Calculated properties

Formula	Space group	lab value	Method	Result
half-Heusler HfPdSn	F-43m	a = 6.299 Å (diffraction)	vdW-DF-cx	lattice constant a 6.285 Å
CePt2	Fd-3m	-	optB88-vdW	formation energy from the elements -1.03 eV per atom
monoclinic neodymium dititanate	P2_1	volume = 12.26 Å³/atom (293 K, diffraction)	RPBE	V/N 13.2 Å3/atom
spinel cadmium ferrite	-	-	HSE06+D3	V/N 11.6 Å3/atom